First-principles data

With HSE06, corrected for spin-orbit coupling, we obtain for SrHI3O9 (P21/c) a formation enthalpy of -0.77 eV per atom.
With DFT-PBE, we obtain for thiospinel V$_2$CuS$_4$ a formation enthalpy of -0.78 eV per atom.
With PET-OMat (a learned potential that was trained on PBE), at its own relaxed structure and not DFT's, we obtain for δ-NbN a formation enthalpy of -0.84 eV per atom. In the lab, NbN (hexagonal) shows a formation enthalpy of -55.9 kcal/mol, or -1.21 eV/atom (298 K).
Calculations on alpha-MnS with MS2 yield a formation enthalpy of -0.79 eV per atom. When it is measured, the formation enthalpy is -214 kJ/mol (298 K, thermochemical tables).
Calculations on Sr3Ga3TaSi2O14 (P321) with r2SCANh yield a formation enthalpy of -2.95 eV per atom.
Calculations on SnGaKSe$_4$ (#23) with DFT-HSE06 yield a formation enthalpy of -0.82 eV per atom.
With RPBE, we obtain for InSb2S4Cl (C2/m) (remark: it relaxed far from the starting structure) a formation enthalpy of -0.43 eV per atom.
With vdW-DF-cx, we obtain for LiAlO2 (P41212) a formation enthalpy of -2.80 eV per atom. Measurements on it find a formation enthalpy of -1188.7 kJ/mol, or -3.0799 eV/atom (γ, 298.15 K, solution calorimetry).
With LAK, we obtain for Ba$_2$B$_6$O$_{13}$H$_4$ (#4) a formation enthalpy of -2.42 eV per atom.
With DFT-PBE, we obtain for beta-Ge3N4 (P63/m) a formation enthalpy of 0.00 eV per atom. Experimentally, Ge3N4 (phase not stated) has a formation enthalpy of -61.9 kJ/mol (298 K).
With rVV10, we obtain for K2AgVS4 (Fddd) a formation enthalpy of -1.01 eV per atom.
With revPBE+D3, we obtain for spinel Cr$_2$FeS$_4$ (#227) (remark: D3 may have made this false) a formation enthalpy of -0.87 eV per atom. When it is measured, the formation enthalpy is -488 kJ/mol (at 298 K, by galvanic cell measurements).
With DFT-HSE06, we obtain for P-phase NbNaO$_3$ (#57) a formation enthalpy of -2.58 eV per atom. Experimentally, it has a formation enthalpy of -2.7277 eV/atom (298 K).
With vdW-DF-cx, we obtain for orthorhombic BaBr$_2$ (#62) a formation enthalpy of -2.31 eV per atom. Measurements on BaBr2 (Pnma) find a formation enthalpy of -180.38 kcal/mol (298 K).
With PET-OMat (a learned potential that was trained on PBE), at its own relaxed structure and not DFT's, we obtain for NaCl-type ThN a formation enthalpy of -1.57 eV per atom. Experiment gives it a formation enthalpy of -391.2 kJ/mol (298.15 K, National Bureau of Standards selected value).
With DFT-PBE, we obtain for A15 PbNb$_3$ (#223) a formation enthalpy of 0.12 eV per atom. Experimentally, it has a formation enthalpy of -41.6 kJ/mol (high-temperature direct synthesis calorimetry).
With BEEF-vdW, with its ensemble's spread, we obtain for FeOCl (#59) a formation enthalpy of -1.14 eV per atom. Measurements on it find a formation enthalpy of -99.1 kcal/mol, or -1.43 eV/atom (298 K).
With DFT-PBEsol, we obtain for half-Heusler SnPtTi a formation enthalpy of -0.84 eV per atom.
Calculations on BiSeI (Pnma) with vdW-DF-cx yield a formation enthalpy of -0.42 eV per atom. Experimentally, it has a formation enthalpy of -27.2 kcal/mol (vapour pressure measurement).
Calculations on CdI2-type GeI2 (P-3m1) with revPBE+D3 yield a formation enthalpy of -0.34 eV per atom. Experiment gives it a formation enthalpy of -92 kJ/mol (298 K).
Calculations on orthorhombic CuGeO$_3$ (#51) with DFT-PBE yield a formation enthalpy of -1.16 eV per atom.
With PET-OMat (a learned potential that was trained on PBE), at its own relaxed structure and not DFT's, we obtain for A15 GaCr$_3$ a formation enthalpy of 0.02 eV per atom. In the lab, it shows a formation enthalpy of -47.1 kJ/mol, or -0.122 eV per atom (give or take 0.019, by high-temperature direct synthesis calorimetry).
With optB88-vdW, we obtain for vacancy-ordered double perovskite SnRb$_2$Br$_6$ a formation enthalpy of -1.27 eV per atom.
With HSE06+D3, we obtain for full-Heusler VRu$_2$Ge a formation enthalpy of -0.75 eV per atom.
With r2SCAN0, we obtain for Zn$_2$GeO$_4$ (#148) a formation enthalpy of -1.82 eV per atom.
With revPBE, we obtain for η-Sn$_4$Au (#68) a formation enthalpy of -0.05 eV per atom. Experiment gives Sn4Au (phase not stated) a formation enthalpy of -9.25 kcal/mol (298.15 K).
Calculations on B2 RuHf (#221) with SCAN yield a formation enthalpy of -0.93 eV per atom. In the lab, it shows a formation enthalpy of -183.6 kJ/mol (calorimetry).
With BLYP, we obtain for Zn3P2S8 (P-4n2) a formation enthalpy of -0.46 eV per atom.
With revTPSS, we obtain for α-Co$_2$Si a formation enthalpy of -0.54 eV per atom. Experimentally, Co2Si (Pnma) has a formation enthalpy of -114 kJ/mol (298 K).
With revTPSS, we obtain for kesterite-type ZnCu$_2$GeS$_4$ a formation enthalpy of -0.35 eV per atom.
Calculations on wurtzite ZnS with OFR2 yield a formation enthalpy of -0.87 eV per atom. Experiment gives ZnS (β, F-43m) a formation enthalpy of -1.05 eV/atom.
With optB86b-vdW, we obtain for Sn$_2$RbBr$_5$ (#140) a formation enthalpy of -1.09 eV per atom.